[PBE+D2] Al2CS [R3m], (11-20) surface, 13.8 Å film (remark: doubtful: it includes the strain energy of another functional's geometry): surface energy γ = 1.40 J m-2
[GGA-PBEsol] monoclinic ordered GaP0.5As0.25Sb0.25(0 1 0) [Cm], 10.0 Å film: ionization potential = 4.98 eV
[MACE-MPA-0 (machine-learned potential)] B2 ScAg [Pm-3m]: E_f = -0.29 eV per atom; vs experimental value: formation enthalpy -52.5 kJ/mol
[PET-OMat-S+D3(BJ) (machine-learned potential)] rhombohedral ordered CaSe0.5Te0.5(11-20) [R3m], 9.5 Å film: surface energy γ = 0.48 J m-2
[PET-OMat-S (machine-learned potential)] CoPd [R-3m], neutral Co vacancy, 32-atom cell, Pd-rich: energy of formation = 1.27 eV
[MACE-MPA-0 (machine-learned potential)] cubic NiAg(1 1 0) [Pm-3m], 4.2 Å film: surface energy γ = 0.90 J m-2
[revTPSS] hexagonal mercuric sulfide [P63mc]: calculated band gap = 0.00 eV; vs experimental value: HgS (phase not stated): band gap 2.0 eV (pigment vermilion)
[GGA-PBE] orthorhombic SiCO4 [C2221], boron on the carbon site, 1 in 4: total magnetic moment per cell = 0.965 μB, largest local magnetic moment (spin contribution) = 0.100 μB